Calculated properties

chalcopyrite CdSnP2 (I-42d); HSEsol; calculated least direct gap 1.20 eV; density 4.91 g/cm³; energy above competing phases -13 meV/atom [lab value: band gap 1.17 eV, density 4.853 g/cm³ (chalcopyrite, X-ray)]
cubic TaAg$_3$Te$_4$ (P$\bar{4}$3m, cubic); r²SCAN+rVV10; formation energy -0.21 eV/atom
YCrO4 (I41/a); r²SCAN+U with the gap of HSE06, with independent particles; film's extinction coefficient k at 248 nm 0.61; film's refractive index n at 248 nm 2.35
cubic perovskite NbBaO$_3$; r²SCAN, from the Fermi surface; mean plasma frequency 4.69 eV